Calculated properties

formula & symmetry & system & method & calculated band gap [eV] & expt. \\
\hline
B2 MgAu & Pm-3m & - & PBEsol & 0.00 & - \\
InS & - & sheet & LDA+SOC & 1.74 & - \\
PtSSe & - & two-dimensional crystal & LDA & 1.47 & - \\
PdIr & P-6m2 & 1 + 1 superlattice & PBE & 0.00 & - \\
ordered In$_{0.5}$Ga$_{0.5}$S & - & two-dimensional crystal, two layers, turned 180°, S over S & PBE & 1.54 & - \\
tin dioxide & - & two-dimensional crystal & HSEsol & 4.18 & - \\
ordered WS$_{0.5}$Se$_{1.5}$ & P3m1 & - & HSE03 & 1.15 & - \\
ordered ZnSe$_{0.5}$S$_{0.5}$ & P3m1 & 2 + 2 superlattice & GLLB-SC & 2.64 & - \\
NaAgIn2Se4 & I-4 & 1 + 1 superlattice & WC & 0.58 & - \\
Cd2ZnSe3 & P3m1 & - & HSE03 & 1.48 & Cd2ZnSe3 (alloy, P63mc): band gap 1.99 eV (295 K, photoluminescence) \\
LaHO2 & P21/m & - & PBEsol & 3.82 & - \\
CrPCl & - & two-dimensional crystal, two layers, turned 180°, P over P & HSE06 & 0.81 & - \\
HgZnSiSe$_{2}$S$_{2}$ & P$\bar{4}$ & 2 + 2 superlattice & HSE06@PBE & 2.01 & - \\
ordered Ba$_{0.5}$Sr$_{0.5}$CaNCl & R3m & 2 + 2 superlattice & PBE+D3(BJ) & 1.22 & - \\
ZrS2 & - & sheet & HSE06 & 1.90 & - \\
ordered Hg$_{0.5}$Zn$_{0.5}$Se$_{0.5}$S$_{0.5}$ & P3m1 & - & mBJ & 1.43 & - \\